Formula  Symmetry  measured  Method  Calculated band gap [eV]
lithium tantalate  Cmcm, #63  LiTaO3 (R3c): band gap 4.8 eV (powder, UV-vis diffuse reflectance)  HSE06  4.16